Simulation summary

formula, symmetry, system, measured, functional, remark, result
pyrite-type GeN2, -, -2% uniaxial strain along [111], -, r2SCANh, -, calculated energy band gap 3.94 eV
monoclinic cesium diuranate, C2/m, -, -, PET-OMat-S (machine-learned potential), -, volume per atom 20.6 Å3/atom
In7Bi2, P-31m, -, -, PET-MAD-S 1.6 (machine-learned potential), -, formation enthalpy 0.05 eV atom⁻¹
monoclinic potassium magnesium phosphate, P21/c, -, "a = 8.549, b = 5.078, c = 18.996 Å (295 K, on the paper's own axes)", DFT (PBEsol), -, unit-cell edge length a 8.531 Å; b-axis lattice constant 5.074 Å; lattice constant c 19.13 Å; mass per unit volume 2.541 g/cm3; mean NN distance 1.760 Å; β (conventional cell) 91.34 deg
Y4Po3Te, Pm-3m, -, -, DFT-LDA, -, density of electronic states g(E) within roughly 0.2 eV on either side of the Fermi level 0.649 states/eV per atom
Ti3MoRh2, P-3m1, -, -, MACE-MPA-0 (machine-learned potential), -, formation enthalpy -0.63 eV atom⁻¹
orthorhombic ordered AlP0.625Sb0.375, Amm2, -, -, DFT (PBEsol), -, bulk modulus 72 GPa
orthorhombic Au-Ag-Bi compound Au2Ag6Bi, Immm, -, -, DFT-LDA, doubtful: it includes the strain energy of another functional's geometry, formation enthalpy 0.07 eV atom⁻¹
trigonal Cr-W compound Cr5W4, P-3m1, -, -, DFT (PBEsol), -, density of electronic states g(E) within roughly 0.2 eV on either side of the Fermi level 0.647 states/eV per atom
monoclinic Al8GaInAs4P6, Pm, -1.5% biaxial strain in the (001) plane, -, evGW@r2SCAN, -, calculated minimum direct band gap 1.959 eV
V6Ga2C, I4/mmm, -, -, PBEsol+DMFT, -, maximum dynamically screened moment of a d shell in the paramagnetic state 0.317 μ_B; maximum equal-time d-shell moment 1.883 μ_B; QP mass enhancement 1.373
ScMnSe3, Pnma, -, -, HSE06 hybrid DFT, -, calculated energy band gap 0.00 eV